In3Al4P4As3 (space group R3m) was studied in r2SCAN, where its lowest q = 0 optical phonon frequency ν_opt (minus sign if imaginary) equals 34.63 cm-1.
ordered Hg0.2Cd0.8Se0.2Te0.8 (space group R3m) (+1.5% biaxial strain in the (0001) plane) was studied in LDA (remark: doubtful: the gap is so narrow that the bands may be crossed or inverted), where its calculated minimum vertical band gap equals 0.073 eV.
Within GFN1-xTB (tight binding), Nb7Ta (space group I4/mmm) is found to have a C44 of 48.01 GPa, a Voigt-Reuss-Hill Poisson ratio ν_VRH of 0.335, a polycrystalline longitudinal sound velocity of 4.293 km/s, an aggregate shear-wave velocity VS of 2.140 km/s and a Debye temperature (elastic) of 269.1 K.
NaMgAs (space group P-6m2) was studied in PBEsol, where its atomic volume equals 25.6 Å³ per atom. When NaMgAs (P4/nmm) is measured, the volume is 23.18 Å³/atom (diffraction).
Within r2SCAN+D3(BJ), ZrPtSe3Te (space group P3m1) is found to have a lowest q = 0 optical phonon frequency ν_opt (minus sign if imaginary) of 25.99 cm-1.
NbAl2 (space group P6/mmm) was studied in mBEEF, where its N(E) within ~0.4 eV of EF equals 0.611 states/eV per atom.
Within PET-OMat-S (machine-learned potential), Ga4BAs5 (space group R3m) is found to have an atomic volume of 21.8 Å³ per atom.
CdNbNi2 (space group P4/mmm) (on the lattice of CdNbPt2) was studied in SevenNet-0 (machine-learned potential) (remark: without LO-TO splitting), where its highest Γ-point phonon frequency equals 216 cm-1.
ordered Cd0.8Mg0.2S (space group I-4m2) was studied in HSE06 (remark: without LO-TO splitting), where its highest Γ-point phonon frequency equals 363 cm-1.
RbSrCaO6I (space group R3) was studied in r2SCAN, where its average electron effective mass equals 0.59 mₑ.
ordered In0.4Al0.6As0.4Sb0.6 (space group R3m) (-3% biaxial strain in the (0001) plane) was studied in PBEsol, where its strain-induced change in total energy equals 19.68 meV/atom and its average in-plane stress (tensile positive) equals -3.796 GPa.
Within MS0, YSeF (space group Pnma) (remark: doubtful: it includes the strain energy of another functional's geometry) is found to have a formation energy from the elements of -3.03 eV/atom.